compound; space group; method; result; observed
Ag4In4(TeO4)(SO4)7; Cm; HSE06; enthalpy of formation -1.3 eV/atom; -
MgTi3C2N2; P-3m1; r²SCAN; enthalpy of formation -1.3 eV/atom; -
TlRhGeSeS3; R-3; an optimally tuned hybrid with spin-orbit coupling; theoretical bandgap 1.7 eV; -
Ba7Ir2O14; P1; r²SCAN; "maximum local moment m_max 0.72 Bohr magnetons; magnetization 0.00 T; energy gain of the FM state over the most stable alternative spin configuration -4.8 meV per magnetic atom"; -
Hg3Zr2Ti3Br10; Cm; the study of doping limits (r²SCAN+rVV10, against HSE06's band edges); VBM-referenced Fermi energy at the hole-doping limit -0.57 eV; -
KNO3; R-3c; r²SCAN+rVV10; average volume per atom 16 Å³ per atom; KNO3 (R3m): volume 15.04 Å³/atom (123 K, diffraction)
Ba3In2O5Cl2; I4/mmm; HSE06; theoretical bandgap 3.0 eV; -
IrGe2(111); Fm-3m; r²SCAN; E_ads(H) from r2SCAN -0.32 eV; -